With r2SCAN+U shifted to the HSE06 gap, we obtain for PbMoP2O8 (C2/c) a refractive index approximately perpendicular to (001) at a wavelength of 589 nm of 1.89, a refractive index n along [010] at λ = 589 nm of 1.90 and an index of refraction at 6° to the a-axis for a wavelength of 589 nm of 3.50.

Calculations on monoclinic TlUBr6 (Cc) with r2SCAN+rVV10 shifted to the HSE06 gap yield a principal refractive index at 589 nm (axis inclined 3° to c) of 2.04, a refractive index n for 589 nm light polarised nearly normal to the b–c plane of 2.07 and a refractive index n along [010] at λ = 589 nm of 2.08.

Calculations on orthorhombic CsAg2Cl3 (Immm) with r2SCAN+rVV10 shifted to the HSE06 gap yield a refractive index along the a axis at 589 nm of 1.85, a refractive index n along [010] at λ = 589 nm of 1.89 and a refractive index n in the crystallographic c direction at λ = 589 nm of 1.89.

With r2SCAN+U shifted to the HSE06 gap, we obtain for monoclinic CuCr2(P2O7)2 (P21/c) a refractive index n along [010] at λ = 589 nm of 1.68, a refractive index n for 589 nm light polarised nearly normal to the b–c plane of 1.68 and a principal refractive index at 589 nm (axis inclined 9° to c) of 1.72.

With r2SCAN shifted to the HSE06 gap, we obtain for tetragonal Sc2O2Te (I4/mmm) a n_⊥c (λ = 589 nm) of 3.43 and a refractive index n in the crystallographic c direction at λ = 589 nm of 2.88.

With r2SCAN shifted to the HSE06 gap, we obtain for monoclinic KGaMo2O8 (C2/c) a principal refractive index at 589 nm (axis inclined 8° to c) of 1.88, a refractive index n along [010] at λ = 589 nm of 1.89 and a refractive index n for 589 nm light polarised nearly normal to the b–c plane of 1.92.

With r2SCAN+rVV10 shifted to the HSE06 gap, we obtain for orthorhombic LaAt3 (Cmcm) a refractive index along the a axis at 589 nm of 2.71, a refractive index n along [010] at λ = 589 nm of 2.54 and a refractive index n in the crystallographic c direction at λ = 589 nm of 2.74.

Calculations on monoclinic RbTl2ReF8 (P2/m) with r2SCAN shifted to the HSE06 gap yield an index of refraction at 31° to the a-axis for a wavelength of 589 nm of 1.62, a refractive index n along [010] at λ = 589 nm of 1.71 and a principal refractive index at 589 nm (axis inclined 37° to c) of 1.83.

Calculations on monoclinic HPO3 (P21/c) with r2SCAN+rVV10 shifted to the HSE06 gap yield an index of refraction at 37° to the a-axis for a wavelength of 589 nm of 1.54, a refractive index n along [010] at λ = 589 nm of 1.56 and a principal refractive index at 589 nm (axis inclined 51° to c) of 1.58.

With r2SCAN+rVV10 shifted to the HSE06 gap, we obtain for hexagonal Ba(SH)I (P63mc) a n_⊥c (λ = 589 nm) of 1.91 and a refractive index n in the crystallographic c direction at λ = 589 nm of 1.88.

Calculations on rhombohedral Na2NbI6 (R-3) with r2SCAN+rVV10 shifted to the HSE06 gap yield a n_⊥c (λ = 589 nm) of 2.50 and a refractive index n in the crystallographic c direction at λ = 589 nm of 2.67.

Calculations on CsLiThF6 (P312) with r2SCAN shifted to the HSE06 gap yield a n_⊥c (λ = 589 nm) of 1.44 and a refractive index n in the crystallographic c direction at λ = 589 nm of 1.42.

With r2SCAN shifted to the HSE06 gap, we obtain for tetragonal Ca2MgF6 (P42/mnm) a n_⊥c (λ = 589 nm) of 1.40 and a refractive index n in the crystallographic c direction at λ = 589 nm of 1.42.

With r2SCAN+U shifted to the HSE06 gap, we obtain for mangangordonite (MnAl2(PO4)2(OH)2·8H2O) a principal refractive index at 589 nm (axis inclined 38° to c) of 1.55, an index of refraction at 51° to the a-axis for a wavelength of 589 nm of 1.55 and an index of refraction at 42° to the a-axis for a wavelength of 589 nm of 1.57.

With r2SCAN+rVV10 shifted to the HSE06 gap, we obtain for triclinic C12H13BF2O4 (P-1) a principal refractive index at 589 nm (axis inclined 54° to c) of 1.49, an index of refraction at 31° to the a-axis for a wavelength of 589 nm of 1.77 and a principal refractive index at 589 nm (axis inclined 37° to c) of 2.24.

With r2SCAN+rVV10 shifted to the HSE06 gap, we obtain for monoclinic ScIBr2 (C2/m) a principal refractive index at 589 nm (axis inclined 22° to c) of 2.09, an index of refraction at 38° to the a-axis for a wavelength of 589 nm of 2.18 and a refractive index n along [010] at λ = 589 nm of 2.23.

With r2SCAN shifted to the HSE06 gap+SOC, we obtain for Cs2AcBiSe4 (P2/m) a refractive index approximately perpendicular to (001) at a wavelength of 589 nm of 2.86, an index of refraction at 8° to the a-axis for a wavelength of 589 nm of 3.14 and a refractive index n along [010] at λ = 589 nm of 3.45.

Calculations on orthorhombic SrCaMgAsP (Cmc21) with r2SCAN+rVV10 shifted to the HSE06 gap yield a refractive index along the a axis at 589 nm of 3.13, a refractive index n along [010] at λ = 589 nm of 3.11 and a refractive index n in the crystallographic c direction at λ = 589 nm of 3.13.

With r2SCAN+rVV10 shifted to the HSE06 gap, we obtain for chloromagnesite (MgCl2) a n_⊥c (λ = 589 nm) of 1.74 and a refractive index n in the crystallographic c direction at λ = 589 nm of 1.71. When it is measured, the refractive index is 1.675 (at 589.3 nm, in the basal plane) and the refractive index is 1.59 (chloromagnesite, at 589 nm, along c).

With r2SCAN+rVV10 shifted to the HSE06 gap, we obtain for C16H15FN2Pd (C2/c) a principal refractive index at 589 nm (axis inclined 12° to c) of 1.76, an index of refraction at 15° to the a-axis for a wavelength of 589 nm of 1.88 and a refractive index n along [010] at λ = 589 nm of 1.91.

Calculations on triclinic SrSi7P10 (P1) with r2SCAN shifted to the HSE06 gap yield a refractive index n for 589 nm light polarised nearly normal to the b–c plane of 3.52, a refractive index n at 53° from [010] (λ = 589 nm) of 3.65 and a principal refractive index at 589 nm (axis inclined 36° to c) of 3.70.

Calculations on Gd(OH)2I (P21/m) with r2SCAN+rVV10 shifted to the HSE06 gap yield a refractive index n for 589 nm light polarised nearly normal to the b–c plane of 2.03, a refractive index n along [010] at λ = 589 nm of 2.10 and a principal refractive index at 589 nm (axis inclined 5° to c) of 2.12.

Calculations on monoclinic Na2NpN3 (C2/m) with r2SCAN shifted to the HSE06 gap+SOC yield a principal refractive index at 589 nm (axis inclined 11° to c) of 2.35, an index of refraction at 11° to the a-axis for a wavelength of 589 nm of 2.97 and a refractive index n along [010] at λ = 589 nm of 3.31.

Calculations on SrEuGe2N4 (I-4) with r2SCAN shifted to the HSE06 gap yield a n_⊥c (λ = 589 nm) of 2.39 and a refractive index n in the crystallographic c direction at λ = 589 nm of 2.25.